Simulation summary

formula, symmetry, system, functional, V/N [A^3/atom], experiment
CsCl-type RhY, -, -, DFT-PBEsol, 19.4, volume 19.77 Å³/atom (diffraction)
Na₂HgO₂, I4/mmm, at 7.5 GPa, DFT (LDA), 13.0, Na2HgO2 (I4/mmm) at ambient pressure: volume 15.58 Å³/atom (diffraction)
Na3VSe4, I-43m, -, PET-MAD-S 1.6 (machine-learned potential), 24.6, -
zinc-blende gallium arsenide, -, -4.5% biaxial strain in the (001) plane, GFN1-xTB (tight binding), 22.9, unstrained GaAs (F-43m): volume 22.59 Å³/atom (diffraction)
TiGe, P6₃/mmc, -, MACE-MPA-0 (machine-learned potential), 21.7, -
ordered CuAl₀.₅In₀.₅Te₂, I-4, -, DFT-PBEsol, 28.2, -
RuMo, P-6m2, -, DFT-PBEsol, 14.3, -
cubic gallium phosphide, -, -, DFT-r2SCAN, 20.6, volume 20.24 Å³/atom (diffraction)
rock-salt cesium chloride, -, -, DFT-r2SCAN, 43.0, volume 43.24 Å³/atom (diffraction)
HfSiC₂, R3m, +1% uniaxial strain along [0001], MACE-MPA-0 (machine-learned potential), 13.5, -
magnesium antimonide, P-3m1, at 2 GPa, DFT-PBEsol, 24.8, Mg3Sb2 (P-3m1) at ambient pressure: volume 26.18 Å³/atom (diffraction)
BaCu2S2, I4/mmm, -, PW91, 19.6, BaCu2S2 (Pnma): volume 19.51 Å³/atom (diffraction)
rock-salt calcium oxide, Fm-3m, at 8 GPa, DFT-r2SCAN, 13.1, "CaO (Fm-3m) at ambient pressure: volume 13.97 Å³/atom (293 K, diffraction)"
titanium, P6/mmm, +0.5% uniaxial strain along [1-100], DFT-r2SCAN, 17.1, unstrained Ti (P63/mmc): volume 17.64 Å³/atom (diffraction)
anatase TiO2, I41/amd, at 1.5 GPa, Buckingham (force field), 11.2, TiO2 (I41/amd) at ambient pressure: volume 11.17 Å³/atom (diffraction)
cubic zinc selenide, -, -2% biaxial strain in the (111) plane, Stillinger-Weber (force field), 22.2, unstrained ZnSe (F-43m): volume 22.55 Å³/atom (diffraction)